Calculated properties

* NaPuH2Br8 [P-1]: r2SCAN+rVV10 electron density of states mass 23 m_e, effective density of conduction states at 300 K 2.7e+21 per cm³, distance to the next conduction band of its spin 0.15 eV, hole mass 11 m_e, hole density of states mass 10 m_e, effective density of valence states at 300 K 8.4e+20 per cm³
* ThLiF5 [I41/a, #88]: r²SCAN electron mass (along c) 38 m_e
* Zr2HfC3 [P-3m1, #164]: r²SCAN electrons per atom (filled shells, Hf 5d) 2.7, electrons per atom (filled shells, Zr 4d) 2.7, electrons per atom (filled shells, C 2p) 3.3, band centre from the Fermi level (filled shells, C 2p) -2.66 eV
* C4H8AgBF4S2 [P-1, #2]: r2SCAN+rVV10 shifted to the HSE06 gap onset of direct absorption at 1 per μm 4.06 eV, computed onset above band gap 0.01 eV, onset of direct absorption at 10 per μm 5.04 eV, direct absorption at 589 nm 0.00 per μm, efficiency of an ideal solar cell 0.5 μm thick by direct absorption 0.0 %
* Zn6TiHf [P4/mmm, #123]: r²SCAN energy of formation -0.22 eV per atom
* In2UBr2Cl4 [C2/m]: r2SCAN+U other spins edge below the valence band top 0.27 eV, other spins edge above the conduction band bottom 0.93 eV
* Ga3AuNa2 [Cm, #8]: r²SCAN energy of formation -0.30 eV per atom
* Na2Mg(SO4)2·16H2O [P-1, #2]: r2SCAN+rVV10 volume 8.9 Å³ per atom [expt.: volume = 9.23 Å³/atom (298 K, diffraction)]
* FeZr6P2 [P-62m, #189]: r²SCAN resistivity times mean free path along worst axis 38.8 ×10⁻¹⁶ Ω m²
* W4VTi [C2/m, #12]: r²SCAN field gradient Vzz (Ti) 0.52 ×10²¹ V/m², field gradient's asymmetry (Ti) 0.86, quadrupole coupling size (Ti) 3.13 MHz, highest NQR line (Ti) 0.618 MHz, field gradient Vzz (V) 1.51 ×10²¹ V/m², field gradient's asymmetry (V) 0.17
* Sr3AsN [P21/m, #11]: r2SCAN+rVV10 electrons per atom (filled shells, As 4s) 1.8, band centre from the valence band top (filled shells, As 4s) -9.18 eV, electrons per atom (filled shells, As 4p) 4.9, band centre from the valence band top (filled shells, As 4p) -1.14 eV, electrons per atom (filled shells, N 2p) 4.8, band centre from the valence band top (filled shells, N 2p) -0.60 eV
* V4CP2 [P-62m, #189]: r²SCAN bulk modulus 221 GPa
* ReMnBa2O6 [Fm-3m, #225]: r2SCAN+U highest NQR line (O) 0.621 MHz
* Zr2TiFe4As4 [Pm]: HSE computed band gap 0.00 eV
* ZrGeTe3Se [Cmc21]: r2SCAN+rVV10 hole mass (along a) 0.41 m_e, hole mass (along c) 0.58 m_e, hole mass (along b) 1.1 m_e
* AgMnSe2O8 [C2/m, #12]: r²SCAN electron mass (along b) 2.4 m_e, electron mass (at 2° from [10−1]) 2.9 m_e, electron mass (at 7° from [101]) 7.3 m_e
* C19H13N5O2 [Cc, #9]: r2SCAN+rVV10 mean electron mass 33.00 electron masses
* Cu3Ag2Au3 [Immm]: r²SCAN reflectance (450 nm) 54 %, reflectance (550 nm) 68 %, reflectance (633 nm) 78 %, reflectance (650 nm) 80 %
* Zn3Pd2Sc3 [P-62m, #189]: r²SCAN interband ε2 (0.5 eV) 115, interband ε2 (0.75 eV) 83, interband ε2 (1 eV) 44, interband ε2 (1.25 eV) 26, interband ε2 (1.5 eV) 18, interband ε2 (2 eV) 15
* cubic GaN: r2SCAN shifted to the HSE06 gap refractive index at long wavelengths 2.24, electronic permittivity 5.00, refractive index at 589 nm 2.31, Abbe number 19, onset of direct absorption at 1 per μm 3.02 eV, computed onset above band gap 0.01 eV [expt.: refractive index = 2.3 (zincblende, at 1550 nm), electronic permittivity = 5.35 (zinc blende, single crystal, 300 K)]
* C18H16N2S4 [P21/c]: r2SCAN+rVV10 electron density of states mass 5.3 m_e, effective density of conduction states at 300 K 3.1e+20 per cm³, distance to the next conduction band 0.00 eV, hole mass 6.2 m_e, hole density of states mass 9.0 m_e, effective density of valence states at 300 K 6.8e+20 per cm³
* Nb6FeAl2 [P-62m]: r²SCAN electrons per atom (filled shells, Nb 4d) 4.2, band centre from the Fermi level (filled shells, Nb 4d) -1.93 eV, electrons per atom (filled shells, Fe 3d) 6.8, band centre from the Fermi level (filled shells, Fe 3d) -2.24 eV, electrons per atom (filled shells, Al 3p) 2.2, band centre from the Fermi level (filled shells, Al 3p) -2.39 eV
* PbVO5P [P-1, #2]: r2SCAN+U sizes of spin moments (with spin-orbit coupling, V) 1.53 μB
* CaAl2Te4 [Cccm]: HSE computed band gap 2.08 eV
* CdCuAg2Cl6 [P1, #1]: HSE sizes of the largest moments within atomic spheres (Cu) 0.66 μB
* CoPbRb2O4 [I-4, #82]: HSE computed band gap 1.15 eV
* TaRhPt4 [C2/m]: r²SCAN elastic constant (C11) 436 GPa, elastic constant (C12) 210 GPa, elastic constant (C13) 192 GPa, elastic constant (C22) 420 GPa, elastic constant (C23) 196 GPa, elastic constant (C33) 472 GPa
* AlGaSb2 [R3m, #160]: r2SCAN+rVV10 shifted to the HSE06 gap refractive index at long wavelengths 3.41, electronic permittivity 11.6, refractive index at 589 nm 4.16, birefringence at long wavelengths 0.023, birefringence at 589 nm 0.016, onset of direct absorption at 1 per μm 1.13 eV
* CuPt4Mn3 [Pmmm, #47]: r²SCAN mean Bader basin volume (Mn) 10.0 Å³, mean Bader basin volume (Pt) 18.6 Å³, mean Bader basin volume (Cu) 10.8 Å³
* RhFeCa [Imma, #74]: r²SCAN mean Bader charge (Ca) 1.28 e, mean Bader charge (Fe) -0.05 e, mean Bader charge (Rh) -1.23 e
* Ni3Mn2TiP6O24 [P1, #1]: r2SCAN+U energy of formation -2.15 eV per atom
* C32H26F10N2O4 [P-1]: r2SCAN+rVV10 electrons per atom (filled shells, C 2p) 2.6, band centre from the valence band top (filled shells, C 2p) -4.97 eV, electrons per atom (filled shells, H 1s) 0.6, band centre from the valence band top (filled shells, H 1s) -5.16 eV, electrons per atom (filled shells, O 2p) 4.7, band centre from the valence band top (filled shells, O 2p) -4.30 eV